Benchmark for CsMnBr3 (P63/mmc)

C44. Experiment gives 2.9 GPa (single crystal, 298 K, ultrasonic phase comparison). Calculations give 1 GPa with PBE0, 3.9 GPa with PBEsol, 4.7 GPa with optB88-vdW, 4.5 GPa with rev-vdW-DF2, 2.7 GPa with BEEF-vdW, 2.4 GPa with r2SCANh, 3.9 GPa with r2SCAN+U+rVV10, 4.9 GPa with r2SCAN+rVV10, 6.5 GPa with LDA, 3.1 GPa with r²SCAN, 1.8 GPa with AM05, 5.1 GPa with vdW-DF3-opt2, 0.8 GPa with PBE+U and 2.1 GPa with PBE.

Volume. Measurements give 32.76 Å³/atom (diffraction). Calculations give 33.72 Å³/atom with r2SCAN+U, 31.07 Å³/atom with PBEsol, 32.09 Å³/atom with PBE+D3, 32.08 Å³/atom with r2SCAN+D3, 38.42 Å³/atom with revPBE, 33.13 Å³/atom with r²SCAN, 32.56 Å³/atom with SCAN, 34.57 Å³/atom with PBE, 37.96 Å³/atom with BLYP, 35.59 Å³/atom with PBE+U, 34.6 Å³/atom with HSE06, 34.47 Å³/atom with PBE0, 28.61 Å³/atom with LDA and 39.21 Å³/atom with RPBE.

Lattice constant c. In the lab it is 6.52 Å (CsNiCl3 type) and 6.519 Å (CsNiCl3 type). Calculations give 6.518 Å with r2SCAN0, 6.381 Å with PBE+D3, 6.392 Å with HSE06+D3, 6.449 Å with revTPSS, 6.483 Å with r2SCANh, 6.413 Å with HSEsol, 6.469 Å with r²SCAN, 6.561 Å with HSE06, 6.31 Å with PBEsol, 6.438 Å with SCAN, 6.514 Å with PBE, 6.141 Å with LDA, 6.619 Å with BEEF-vdW and 6.567 Å with PBE0.

Curie-Weiss temperature. Measurements give -167 K (hexagonal). Calculations give -105 K with r2SCAN+U+rVV10.

Density. In the lab it is 4.34 g/cm³ (CsNiCl3 type, X-ray density). Calculations give 4.5 g/cm³ with r2SCAN+rVV10, 4.11 g/cm³ with PBE, 4.29 g/cm³ with r²SCAN, 4.42 g/cm³ with r2SCAN+U+rVV10 and 4.21 g/cm³ with r2SCAN+U.

C33. Experiment gives 39.3 GPa (single crystal, 298 K, ultrasonic phase comparison). Calculations give 28.3 GPa with RPBE, 42.9 GPa with optB86b-vdW, 44.1 GPa with HSE06+D3, 33.1 GPa with PBE+U, 40.9 GPa with vdW-DF-cx, 33.4 GPa with PBE, 42.1 GPa with rVV10, 36.5 GPa with PBE0, 40.8 GPa with r²SCAN, 35.2 GPa with revTPSS, 41.8 GPa with rev-vdW-DF2, 49 GPa with LDA, 39.6 GPa with PBEsol and 36.5 GPa with HSE06.

Lattice constant a. Experiment gives 7.609 Å (CsNiCl3 type) and 7.618 Å (diffraction). Calculations give 7.804 Å with HSE06, 7.786 Å with PBE0, 7.581 Å with rVV10, 7.688 Å with r²SCAN, 7.556 Å with HSE06+D3, 7.829 Å with PBE, 8.208 Å with RPBE, 7.334 Å with LDA, 7.559 Å with optB86b-vdW, 7.54 Å with PBEsol, 7.525 Å with vdW-DF3-opt2, 7.588 Å with optB88-vdW, 7.692 Å with r2SCANh and 7.623 Å with r2SCAN+D4.